Calculations on zinc-blende AlAs (F-43m) with PBE yield an orientationally averaged electronic relative permittivity ε_r,∞ of 9.538. Experiment gives it an electronic permittivity of 8.16 (sphalerite, extrapolated to high frequency).
Calculations on Zr3VO8 (Pm-3m) (at 2 GPa) with HSE06 yield a largest local spin magnetic moment μ_spin of 1.008 Bohr magnetons.
Calculations on trigonal AlIn3N4 (P3m1) with GFN1-xTB (tight binding) yield an elastic stiffness c44 of 24.64 GPa, a Hill-averaged Poisson ratio of 0.334, an empirically estimated Vickers hardness of 4.544 GPa, a longitudinal sound velocity v_l (polycrystalline) of 4.680 km s⁻¹, a transverse sound velocity v_t of the polycrystalline aggregate of 2.338 km s⁻¹ and a θ_D from elastic constants of 309.2 K.
With optB88-vdW, we obtain for WC-type AsTa a N(E) within ~0.2 eV of E_F of 0.154 states/eV per atom, an average electron speed at the Fermi level of 3.412 10⁵ m/s, a modulus of rigidity (Hill average) of 103.1 GPa, a modulus of elasticity (Hill average) of 256.6 GPa, an elastic stiffness c11 of 236.8 GPa and an elastic stiffness c12 of 97.52 GPa.
Calculations on trigonal MoSSe (P3m1) (+0.5% biaxial strain in the (0001) plane) with PBE+D3(BJ) yield a unit-cell edge length a of 3.227 angstrom, a lattice constant c of 24.74 angstrom, a crystallographic density D_x of 6.162 g/cm3, a ⟨d_NN⟩ of 2.457 angstrom, a shortest bond length from Se to its first coordination sphere of 2.517 angstrom and a longest Se–X distance (X = first-shell neighbor) of 2.527 angstrom. Measurements on MoSSe (P3m1) find a = 3.25 Å (film, 1 layer, 13 K, STM height profile).
With PET-OMat-S (machine-learned potential), we obtain for tetragonal Pt5Rh3 (I4/mmm) (-0.5% biaxial strain in the (001) plane) a ΔE vs. the undeformed cell of 0.533 meV per atom and a mean in-plane stress (negative in compression) of -1.205 GPa.
Calculations on Cu3Au-type InPt3 with PET-MAD-S 1.6 (machine-learned potential) yield a cell volume per atom of 16.2 Å^3/atom. As measured, it has a volume of 15.86 Å³/atom (diffraction).
Calculations on trigonal N8Nb3Ta3V2 (P3m1) with PBEsol yield a N(E) within ~0.4 eV of E_F of 0.135 states/eV per atom.
With PET-OMat-S (machine-learned potential), we obtain for monoclinic Al8C3Sn3 (C2/m) a cell volume per atom of 18.0 Å^3/atom.
With SCAN, we obtain for Mn3GaN (Pm-3m) (remark: doubtful) an enthalpy of formation of -0.33 eV per atom.
Calculations on MoSi3C4 (P3m1) with PET-OMAD-S (machine-learned potential) yield a modulus of rigidity (Hill average) of 106.6 GPa, a modulus of elasticity (Hill average) of 274.5 GPa, an elastic stiffness c11 of 388.0 GPa, an elastic stiffness c12 of 123.3 GPa, an elastic stiffness c13 of 108.5 GPa and an elastic stiffness c33 of 489.9 GPa.
Calculations on hexagonal SnTe2Zn (P-6m2) with rev-vdW-DF2 yield a cell volume per atom of 36.9 Å^3/atom.
With PBEsol+D3(BJ), we obtain for trigonal GaInSe2 (P3m1) a conduction-band effective mass of 0.09 m_e.
With MACE-MPA-0+D3(BJ) (machine-learned potential), we obtain for cuprite-type Ag2O (+1.6% biaxial strain in the (110) plane) (remark: without LO-TO splitting) a top zone-centre optical mode of 525 cm⁻¹. In experiments on unstrained Ag2O (Pn-3m), the highest zone-centre phonon is 540 cm⁻¹ (powder, 300 K, far-infrared absorption).
Calculations on monoclinic BiSbTe4 (C2/m) with r2SCAN yield a N(E) within ~0.2 eV of E_F of 0.505 states/eV per atom.
With PBEsol, we obtain for orthorhombic Cu2Se4SnSr (Ama2) an enthalpy of formation of -0.69 eV per atom.
With PBE, we obtain for 2H-CSi (started as wurtzite) (remark: doubtful: it includes the strain energy of another functional's geometry) an energy relative to the R3m phase of -640.5 meV per atom.
With PBE, we obtain for orthorhombic NaO3Ta (Pnma) (-2% uniaxial strain along [001]) a lowest optical phonon frequency at Γ (imaginary shown as negative) of 48.32 cm⁻¹, an orientationally averaged electronic relative permittivity ε_r,∞ of 5.284 and a directionally averaged long-wavelength refractive index of 2.299.
With PBEsol, we obtain for hexagonal PSbScTa (P-6m2) (+2.4% uniaxial strain along [1-100]) a cell volume per atom of 19.4 Å^3/atom.
Calculations on tetragonal CuTa (P4/nmm) with PET-OMat-S (machine-learned potential) yield a lowest optical phonon frequency at Γ (imaginary shown as negative) of 104.1 cm⁻¹.
Calculations on orthorhombic Hf2MoO8W (Cmmm) with PBEsol yield a net magnetization of 0.16 μB per atom.
With r2SCAN, we obtain for tetragonal CeRu2Si2 (I4/mmm) (-0.5% biaxial strain in the (001) plane) a ΔE vs. the undeformed cell of 1.055 meV per atom and a mean in-plane stress (negative in compression) of -1.792 GPa.
With LDA, we obtain for cubic C3GeNb4 (P-43m) (remark: without LO-TO splitting) a top zone-centre optical mode of 653 cm⁻¹.
With mBJ, we obtain for trigonal Al3AsP2 (P3m1) a conduction-band effective mass of 0.37 m_e.